Computed values

Cu3Au-type Ag3In; SevenNet-l3i5 (machine-learned potential); average volume per atom 19.1 A^3/atom [experiment: volume = 17.79 Å³/atom (diffraction)]